WPd8 [I4/mmm] by PET-OMAD-S (machine-learned potential) -> volume 14.5 Å3/atom
IrRh2Ni2Al5 [P4/mmm] by PET-OMat-S (machine-learned potential) -> volume 13.0 Å3/atom
K3H2Cl [P-3m1] by vdW-DF3-opt1 -> volume 24.1 Å3/atom
Cu2GeS2Se [Imm2] by r2SCAN -> volume 19.3 Å3/atom
VP2S6 [R3] by PET-OMat-S+D3(BJ) (machine-learned potential) -> volume 20.1 Å3/atom
ScAuAl [P-62c] by PET-OMAD-S (machine-learned potential) -> volume 18.0 Å3/atom
fluorite-type radium difluoride by HSE06 -> volume 21.8 Å3/atom; vs experiment: volume 21.65 Å³/atom (diffraction)
barium disulfide [C2/c] by PET-OMAD-S (machine-learned potential) -> volume 28.4 Å3/atom; vs experiment: volume 29.04 Å³/atom (diffraction)
Si4CSn3 [Cm] by r2SCAN -> volume 20.9 Å3/atom
CaMgMo2O8 [P2] by MACE-MPA-0 (machine-learned potential) -> volume 12.4 Å3/atom
Ta4TiWMo10 [Cmmm] by TM -> volume 16.1 Å3/atom
Cd3HgSn2Si2P8 [C2] by r2SCAN -> volume 23.4 Å3/atom
Ca2RuH6 [Fm-3m] by r2SCANh -> volume 10.3 Å3/atom
Ta5WAu2 [P-4m2] by EAM (force field) -> volume 18.5 Å3/atom
AuSn5P4 [I4/mmm] by PBEsol -> volume 21.3 Å3/atom
V3Cr5 [P4/mmm] by PBEsol -> volume 11.7 Å3/atom
Hf2NiSi3 [Fmmm] by PBEsol -> volume 15.2 Å3/atom
Ru2Pt2CuAgAl12 [I4mm] by MACE-MPA-0 (machine-learned potential) -> volume 17.5 Å3/atom
SrPbCuO3 [C2/c] by r2SCAN -> volume 14.7 Å3/atom
silicon(II) sulfide [Cmc21] by r2SCAN+D3(BJ) -> volume 22.1 Å3/atom
ordered Ta0.5Nb1.5Au [Imma] by r2SCAN -> volume 17.8 Å3/atom
Sc8C2O [C2/m] by SevenNet-0 (machine-learned potential) -> volume 17.9 Å3/atom
EuMg2SiGe [Cmcm] by PBEsol -> volume 21.2 Å3/atom
HfTaW2Si4C8 [Cm] by PBEsol -> volume 12.0 Å3/atom